Na2NiCrF7 (Imma) was studied in r2SCAN+U, where its atomic volume equals 12.3 Å³/atom. Experiment gives it a volume of 12.37 Å³/atom (diffraction).

HgGa2O4 (Fd-3m) was studied in r²SCAN, where its atomic volume equals 11.7 Å³/atom.

Within r²SCAN, Mn3CoB4 (Pm) is found to have an atomic volume of 8.2 Å³/atom.

L12 ScGa3 (Pm-3m) was studied in r²SCAN, where its atomic volume equals 16.9 Å³/atom. Measurements on it find a volume of 17.17 Å³/atom (diffraction).

Ge2N3H (Cmc21) was studied in r²SCAN, where its atomic volume equals 11.6 Å³/atom.

Within HSE, AlGaS3 (Cc) is found to have an atomic volume of 22.2 Å³/atom.

Within r²SCAN, CoK2O4 (Pnma) is found to have an atomic volume of 16.1 Å³/atom.

Sn2La (Cmmm) was studied in r2SCAN+rVV10, where its atomic volume equals 29.1 Å³/atom.

ScMo7P16O56 (P-1) was studied in r2SCAN+U, where its atomic volume equals 13.1 Å³/atom.

Ca7AgV8O16 (C2) was studied in r²SCAN, where its atomic volume equals 11.4 Å³/atom.

SnBaNa2S4 (I-42m) was studied in HSE, where its atomic volume equals 26.7 Å³/atom.

Within r2SCANh, MoMg3O6 (R3) is found to have an atomic volume of 10.4 Å³/atom.

FeTi5Sb2 (I4/mcm) was studied in r²SCAN, where its atomic volume equals 17.4 Å³/atom. As measured, it has a volume of 17.76 Å³/atom (diffraction).

Within r²SCAN, MgHf5N5 (C2/m) is found to have an atomic volume of 12.4 Å³/atom.

W2ScCuO8 (C2/c) was studied in r²SCAN, where its atomic volume equals 11.4 Å³/atom.

Ho2CuGe4O12 (P-1) was studied in r2SCAN+rVV10, where its atomic volume equals 12.9 Å³/atom. In experiments on it, the volume is 13.06 Å³/atom (diffraction).